Calculated properties

- hexagonal CdTe [#186], -0.5% uniaxial strain parallel to [1-100]: PBE0@PBE calculated band gap E$_g$ 2.23 eV; vs experimental value: CdTe (P63mc): band gap = 1.47 eV (film, UV-Vis absorption)
- WPd2NiSi2 [P3m1]: r²SCAN (remark: doubtful: it includes the strain energy of another functional's geometry) formation energy per atom -0.18 eV/atom